When In3PAs2 in I-4m2 (+3% biaxial strain in the (001) plane) is calculated with GFN1-xTB (tight binding), the volume is 28.0 Å³ per atom.
When SnCd4SeTe4 in P4mm is calculated with LDA (remark: doubtful: the cell's symmetry or starting geometry may have kept it from a lower structure), the density of states within about 0.2 eV of the Fermi level is 0.587 states/eV per atom.
When In2GaP3 in C2221 is calculated with PBE, the mean electron mass is 0.06 electron masses.
When FePtPd2 in F-43m is calculated with r²SCAN, the net moment is 1.04 μB per atom.
When Zr3NbO8 in R-3m is calculated with PBEsol, the density is 6.429 g/cm³, the mean distance to the nearest neighbour is 2.167 Å, the lattice constant a is 3.563 Å, the lattice constant c is 34.86 Å and the mean distance from the Nb site to its 8 nearest neighbours is 2.151 Å.
When VMo3P4 in Pmm2 (+1% uniaxial strain along [001]) is calculated with PBE, the density of states within about 0.2 eV of the Fermi level is 0.568 states/eV per atom, the energy relative to the unstrained cell is 1.091 meV/atom and the uniaxial stress, positive in tension is 2.441 GPa.
We ran SCAN on AlInScN3 in Cm (-3.6% biaxial strain in the (001) plane) and found that its theoretical band gap is 2.39 eV.
We ran PBEsol on Pt3CoSi4 in I4mm (remark: doubtful: it includes the strain energy of another functional's geometry) and found that its energy of formation is -0.60 eV per atom.
We ran PET-OMat-S (machine-learned potential) on ordered AlP0.6As0.4 in R3m (remark: without LO-TO splitting) and found that its top optical phonon is 455 cm⁻¹.
We ran PBEsol on MgO in Fm-3m (-2.4% biaxial strain in the (001) plane, other dimensions held) and found that its theoretical band gap is 4.86 eV. In the lab, unstrained MgO (Fm-3m) shows a band gap of 7.8 eV.
When fct PtFe is calculated with CHGNet 0.3.0 (machine-learned potential) (remark: doubtful: it relaxed to a cell whose proportions differ from the given one's by over 8%), the volume is 14.0 Å³ per atom. In the lab, PtFe (P4/mmm) shows a volume of 13.80 Å³/atom (diffraction).
We ran LAK on Hf2CN in Fd-3m and found that its density of states within about 0.4 eV of the Fermi level is 0.202 states/eV per atom.
When ZrPtS4 in P2/m is calculated with PBE+D3(BJ), the density is 5.829 g/cm³, the mean distance to the nearest neighbour is 2.449 Å, the lattice constant a is 5.625 Å, the lattice constant b is 3.608 Å, the lattice constant c is 5.825 Å and the β of the conventional cell is 92.92 °.
We ran PBEsol on fluorite-type PtSn2 in Fm-3m (-0.8% biaxial strain in the (001) plane) (remark: without LO-TO splitting) and found that its top optical phonon is 148 cm⁻¹.
We ran WC on MgZnO2 in R3m and found that its volume is 12.0 Å³ per atom.
We ran PBEsol on TaSbO5 in Pm and found that its volume is 13.7 Å³ per atom.
We ran PBE on V3MnLi2O8 in R3m (at 8 GPa) and found that its largest spin moment on one atom is 4.057 μB.
We ran CHGNet 0.3.0 (machine-learned potential) on rock-salt InN in Fm-3m and found that its volume is 13.2 Å³ per atom. When InN (P63mc) is measured, the volume is 15.39 Å³/atom (diffraction).
We ran r²SCAN on RbMnSO4 in P21/c and found that its largest spin moment on one atom is 4.610 μB.
We ran PBEsol on Au2ZnSnSe4 in Ama2 and found that its theoretical band gap is 0.00 eV.
We ran PBE on PtCs2C2 in P-3m1 (-2.25% biaxial strain in the (10-10) plane) and found that its theoretical band gap is 1.02 eV.
We ran PBEsol on Al5As4Sb in I-4m2 (+0.5% biaxial strain in the (001) plane) (remark: without LO-TO splitting) and found that its top optical phonon is 370 cm⁻¹.
We ran rigid-ion Morse (force field) on ordered MgTi0.5Zr0.5O3 in R3 (remark: without LO-TO splitting) and found that its top optical phonon is 794 cm⁻¹.
We ran PBE on VWO4 in Pmn21 and found that its volume is 10.8 Å³ per atom.